According to r2SCAN+D3, orthorhombic BaV2O6·H2O [P212121] has a cell volume per atom of 13.2 Å³/atom. At the revPBE+D3 level, rhombohedral Bi2Se3 shows a cell volume per atom of 27.6 Å³/atom. Measurements on Bi2Se3 (R-3m) find a volume of 28.38 Å³/atom (diffraction). At the RPBE level, orthorhombic La3LuSe6 [Pnnm] shows a cell volume per atom of 28.5 Å³/atom. In experiments on it, the volume is 26.68 Å³/atom (193 K, diffraction). At the r2SCANh level, monoclinic TiCl4 [P21/c] shows a cell volume per atom of 32.0 Å³/atom. In the lab, it shows a volume of 29.62 Å³/atom (150 K, diffraction). At the r2SCAN+D4 level, rhombohedral TlBiS2 [R-3m] shows a cell volume per atom of 27.1 Å³/atom. Experiment gives it a volume of 26.59 Å³/atom (295 K, diffraction). At the BLYP level, PtCu3 [Pm-3m] shows a cell volume per atom of 13.8 Å³/atom. At the LAK level, rutile NiF2 shows a cell volume per atom of 11.3 Å³/atom. Experimentally, it has a volume of 11.12 Å³/atom (diffraction). According to r2SCANh, tetragonal BaLa2ZnO5 [I4/mcm] has a cell volume per atom of 15.3 Å³/atom. When BaLa2ZnO5 (I4/mcm) is measured, the volume is 15.38 Å³/atom (diffraction). At the r2SCAN+D4 level, Ba3Cr2O8 [R-3m] shows a cell volume per atom of 15.5 Å³/atom. As measured, it has a volume of 15.74 Å³/atom (diffraction). At the revPBE level, cubic ScCo2 [Fd-3m] shows a cell volume per atom of 14.0 Å³/atom. Measurements on ScCo2 (Fd-3m) find a volume of 13.63 Å³/atom (diffraction). According to r²SCAN, cubic Ta [Im-3m] has a cell volume per atom of 18.0 Å³/atom. Experiment gives it a volume of 18.06 Å³/atom (diffraction). At the PBE+D3 level, cubic La2Zr2O7 [Fd-3m] shows a cell volume per atom of 14.3 Å³/atom. Measurements on La2Zr2O7 (Fd-3m) find a volume of 14.26 Å³/atom (diffraction).